compound	space group	system	method	remark	result	observed
ScFe5	P6/mmm	-	SevenNet-l3i5 (machine-learned potential)	-	volume 13 A^3/atom	-
wurtzite boron nitride	-	uniaxial [11$\bar{2}$0] strain of -2%	GGA-PBEsol	without LO-TO splitting	highest-frequency Γ mode without LO–TO splitting 1129 cm^-1	unstrained BN (hexagonal, AA' stacking, P63/mmc): highest zone-centre phonon 1366 cm⁻¹ (Raman spectroscopy)
CsVI3	P63/mmc	spins ferromagnetic	r²SCAN	-	lattice constant a 8.216 Å; c-axis lattice parameter 6.943 Å; density 4.619 g/cc; mean NN distance 3.116 Å	CsVI3 (P63/mmc): a = 8.124, c = 6.774 Å (diffraction)
trigonal magnesium zinc selenide (MgZnSe$_{2}$)	P3m1	-	GW (G₀W₀@PBE)	-	theoretical minimum direct band gap 2.696 eV	-
delta-titanium nitride	-	(001) in-plane biaxial strain of -4.5%	DFT-LDA	without LO-TO splitting	highest-frequency Γ mode without LO–TO splitting 703 cm^-1	-
Mn2CoCuSb2	P-4m2	+3% biaxial strain in the (100) plane, other dimensions held	GGA-PBEsol	-	net magnetization 1.3 Bohr magnetons per atom	-
monoclinic tantalum niobium tungsten carbide (Ta$_{2}$NbW$_{2}$C$_{5}$)	C2/m	-	PET-OMAD-S (machine-learned potential)	-	volume 11 A^3/atom	-
rhombohedral strontium yttrium ruthenate (Sr$_{2}$YRuO$_{6}$)	R$\bar{3}$	-	GGA-PBE	-	maximum local spin moment 1.983 μB	Sr2YRuO6 (ordered perovskite): ordered moment 1.85 μB (for Ru, bulk, Type I antiferromagnetic)
trigonal hafnium tin sulfide (Hf$_{3}$SnS$_{8}$)	P$\bar{3}$m1	-	rVV10	-	formation energy from the elements -1.4 eV per atom	-
tetragonal yttrium niobate (YNbO$_{4}$)	P$\bar{4}$m2	external pressure of 12 GPa	r²SCAN	doubtful	harmonic mean of the directional hole effective masses 1.230 m_0	-
trigonal CaH$_{12}$O$_{6}$Br$_{2}$	P321	uniaxial [0001] strain of +1%	HSE06@PBE	-	theoretical VBM–CBM gap 5.5 eV	-
La3YO6	Cm	-	HSE	-	theoretical VBM–CBM gap 5.4 eV	-
trigonal Mo$_{4}$S$_{3}$Se$_{5}$	P3m1	(0001) in-plane biaxial strain of +0.8%	PBE+D3(BJ)	-	strain perpendicular to the (0001) plane -0.308 %	-
InSbSeTe$_{2}$	-	free-standing 2D crystal, keeping the BiSbSeTe$_{2}$ lattice	HSE	-	theoretical VBM–CBM gap 1.1 eV	-
hexagonal intermetallic Ti$_{3}$Mn$_{3}$Sn$_{2}$	P$\bar{6}$m2	uniaxial ε_[0001] = +1%, ε$_{⊥}$ = 0	GGA-PBE	doubtful	electronic DOS in a window of about ±0.2 eV centered on the Fermi energy 1.213 states/eV per atom; spin polarization P close to the Fermi level -25.99 %; maximum local spin moment 2.811 μB; strain energy 0.831 meV/atom; axial stress under uniaxial loading (tensile positive) 1.528 GPa	-
monoclinic Hf$_{2}$ZrSe$_{5}$Te	Cm	(100) in-plane biaxial strain of +1.5%	PBE+D3(BJ)	-	lattice constant a 13.89 Å; lattice parameter b 3.800 Å; c-axis lattice parameter 9.121 Å; density 6.998 g/cc; mean NN distance 2.683 Å; shortest center-to-vertex distance in the Se coordination polyhedron 2.641 Å	-